1. orthorhombic Zr2CSi [Pmmn], pressure: 1.5 GPa: vdW-DF-cx theoretical band gap 0.00 eV
2. orthorhombic CrCoF2Cl2 [Cmmm]: LDA energy of formation -1.42 eV per atom
3. rhombohedral yttrium orthoaluminate [R-3c], ε_biax = -2% in the (0001) plane: PBE strain normal to the (0001) plane 1.012 %
4. vanadium diselenide, two-dimensional (2D) nanosheet, uniaxially strained by +3% along a shortest lattice vector, transverse dimensions unchanged: PBEsol theoretical band gap 0.00 eV
5. face-centered cubic nickel: PBEsol lattice constant a 3.463 Å, density 9.387 g/cm³, mean distance to the nearest neighbour 2.449 Å [expt.: a = 3.524 Å (powder, standard reference value, from (222) reflection, X-ray diffraction), density = 8.9 g/cm³ (fibre)]
6. tetragonal intermetallic SrAl4 [I4/mmm]: RPBE lowest optical phonon at the zone centre (negative if imaginary) 57.55 cm⁻¹
7. orthorhombic barium tin zirconium oxide (BaSnZr2O6) [Pmm2]: PBE (remark: doubtful) hole mass (harmonic mean over directions) 2.801 m_e
8. hexagonal zirconium molybdenum silicide (ZrMoSi) [P-62m]: MACE-MPA-0 (machine-learned potential) shear modulus (Hill average) 94.21 GPa, Young's modulus (Hill average) 244.0 GPa, elastic constant C11 330.8 GPa, elastic constant C12 151.6 GPa, elastic constant C13 134.7 GPa, elastic constant C33 288.9 GPa
9. CdMnS2 [Cm], +2.4% uniaxial strain along [100]: PBE (remark: doubtful) hole mass (harmonic mean over directions) 0.851 m_e
10. tetragonal cesium lithium zinc fluoride (CsLiZnF4) [P4/mmm], pressure: 6 GPa: HSE06@PBE theoretical band gap 6.43 eV
11. monoclinic Si5GeSb8 [Pm]: PET-OMAD-S (machine-learned potential) volume 31.3 Å³ per atom
12. trigonal lanthanum scandate [P-3m1]: MACE-MPA-0 (machine-learned potential) volume 13.9 Å³ per atom [expt.: LaScO3 (Pnma): volume = 13.31 Å³/atom (diffraction)]
13. rhombohedral magnesium zinc sulfide (MgZn4S5) [R3m]: PET-OMat-S (machine-learned potential) bulk modulus 66 GPa
14. AuCu3Sn4 [P2/m]: vdW-DF-cx (remark: doubtful: the k-mesh, or the interpolation on it, may be too coarse) density of states within about 0.2 eV of the Fermi level 0.332 states/eV per atom
15. trigonal yttrium scandium indium nitride (YScInN3) [P3m1], (0001) biaxial strain, ε_∥ = +3%, ε_⊥ = 0: HSE06 theoretical smallest direct gap 2.899 eV
16. hexagonal tungsten molybdenum nitride (W5MoN6) [P-6m2]: PET-OMat-S (machine-learned potential) bulk modulus 361 GPa